OsSbS [P21/c], +3% uniaxial strain along [100] | HSE06@PBE | calculated band gap 1.75 eV [measured: unstrained OsSbS (P21/c): band gap 1.2 eV (powder, 300 K, handbook value)]
Pd [Fm-3m] | LAK | electronic DOS g(E_F) 2.490 states/eV per atom | mean carrier speed at the Fermi energy 2.439 10⁵ m/s
LaCo2As2 [I4/mmm] | PBEsol | D(E) averaged from about 0.2 eV below to about 0.2 eV above E_F 0.561 states/eV per atom | degree of spin polarisation around E_F 1.27 % | maximum spin magnetic moment on a single atom 0.780 μ_B
Al3As2Sb [P3m1] | PBE0 | calculated lowest direct bandgap 2.151 eV
zinc-blende GeC [F-43m], +3% biaxial strain in the (001) plane | GLLB-SC | direction-averaged hole mass m_h (harmonic mean) 0.334 m₀
LaAl2BO6 [R32] | PET-OMAD-S (machine-learned potential) | atomic volume 10.2 A^3/atom
fluorite-type PtAl2 | PBEsol (remark: without LO-TO splitting) | ω_max(Γ) 299 cm^-1
chalcopyrite MgGeAs2 | MACE-MPA-0 (machine-learned potential) | arithmetic mean of the Voigt and Reuss shear moduli 19.97 GPa | Young's modulus (Voigt–Reuss–Hill average) 53.56 GPa | elastic constant C11 80.66 GPa | elastic constant C12 52.85 GPa | elastic constant C13 47.58 GPa | elastic constant C33 59.55 GPa